Formula	Symmetry	System	experiment	Method	Result
LiCN	Pmmn, No. 59	-	LiCN (orthorhombic, Pnma): density 1.025 g/cm³	HSE06 hybrid DFT	calculated lowest direct bandgap 6.56 eV; density 1.51 g/cm^3
Heusler LiNi₂Sn	-	-	volume 13.25 Å³/atom (diffraction)	r2SCAN meta-GGA	V/N 13.1 Å³/atom
ScMgCu₄Si₄	P4/mmm, No. 123	spin-paired calculation	-	r2SCAN meta-GGA	E_form -0.30 eV per atom
NiAs-type LaI	-	-	-	derived from r2SCAN and from the RPA on formation and cohesion (on PBEsol's orbitals)	formation energy difference (RPA − DFT) 0.05 eV per atom